Computed values

At the DFT (LDA) level, WZrS4 (space group P-6m2) (in the WMoS4 lattice) shows a computed band gap of 0.0 eV.

According to DFT-PBE, a 2D slab of MgZnAsCl has a computed band gap of 0.8 eV.

According to DFT-PBEsol, ordered GaP0.5As0.5 (space group Cm) (+1.2% (010) biaxial strain) has a computed band gap of 0.2 eV. As measured, unstrained GaP0.5As0.5 (alloy, F-43m) has a band gap of 2.05 eV.

According to DFT (r2SCAN), LaLuZr2O7 (space group Imma) has a computed band gap of 3.6 eV.

According to HSE06@PBE, ordered Ge0.25Si0.75O2 (space group C2/m) (+2% (100) biaxial strain) has a computed band gap of 5.5 eV.

At the PBE0 level, ordered Sc0.75Al0.25N (space group I4/mmm) shows a computed band gap of 2.1 eV.

According to DFT (LDA), a sheet of MnCuSSe (remark: not the ground state) has a computed band gap of 0.0 eV.

At the DFT (LDA) level, V4GaS8 (space group F-43m) (-1.2% uniaxial strain along [001]) shows a computed band gap of 0.0 eV. Experiment gives unstrained V4GaS8 (cubic lacunar spinel, F-43m) a band gap of 0.26 eV (single crystal, 300 K, infrared reflectivity).

At the hybrid DFT (HSE06) level, TaN (space group P63mc) (in the WN lattice) (remark: doubtful: the gap is so narrow that the bands may be crossed or inverted) shows a computed band gap of 0.1 eV. In the lab, unstrained TaN (ε, hexagonal, P-62m) shows a band gap of 0 eV (a metal, no gap).

According to B3LYP, SnGeS2Se2 (space group Pm) (+1.6% uniaxial strain parallel to [001]) has a computed band gap of 1.3 eV.

At the GFN1-xTB (tight binding) level, TiO2-II (space group Pbcn) (+2% equibiaxial strain in (100), other strain components zero) shows a computed band gap of 2.0 eV. When TiO2 (Pbcn) is measured, the band gap is 3.18 eV (powder, nanostructure, valence-loss EELS and UV-VIS diffuse reflectance).

According to PBEsol+D3(BJ), InGaAl2N4 (space group P1) has a computed band gap of 1.9 eV.

According to revPBE, ordered Sc0.5In0.5N (space group Amm2) has a computed band gap of 0.9 eV.

At the DFT-PBEsol level, Ba2Ni5Ge4 (space group C2/m) (-1.6% (010) biaxial strain) shows a computed band gap of 0.0 eV.

At the hybrid DFT (HSE06) level, Sc2Ge2Te5 (space group P-3m1) (+1.6% (0001) biaxial strain) shows a computed band gap of 1.0 eV.

At the GW (G₀W₀@PBE) level, alpha-Ga2O3 (space group R-3c) (at 6 GPa) shows a computed band gap of 4.5 eV. As measured, Ga2O3 (α, corundum, R-3c) at ambient pressure has a band gap of 5.1 eV.

At the hybrid DFT (HSE06) level, OsSbSe (space group P21/c) (+1.6% biaxial strain in the (001) plane) shows a computed band gap of 1.8 eV.

According to DFT-PBEsol, B20 NiSi (+1% (001) biaxial strain) has a computed band gap of 0.0 eV. As measured, unstrained NiSi (Pnma) has a band gap of 0 eV (a metal, no gap).

At the GW (G₀W₀@PBE) level, hexagonal Na3Sb (space group P63/mmc) shows a computed band gap of 1.0 eV. In experiments on Na3Sb (P63/mmc), the band gap is 1.1 eV (α).

According to hybrid DFT (HSE06), a sheet of WSeTe has a computed band gap of 1.9 eV.

According to hybrid DFT (HSE06), ordered In0.75Al0.25As (space group Cm) has a computed band gap of 1.0 eV.

According to DFT (LDA), CuAlI3Br (space group Cm) (at 0.5 GPa) has a computed band gap of 0.4 eV.

According to DFT (r2SCAN), Pt2Ru2GeSi3 (space group Pm) (+1.5% (001) biaxial strain) has a computed band gap of 0.0 eV.

According to DFT (LDA), a 2D slab of ZrPtS2Se2 (+0.75% in-plane biaxial strain) has a computed band gap of 0.5 eV.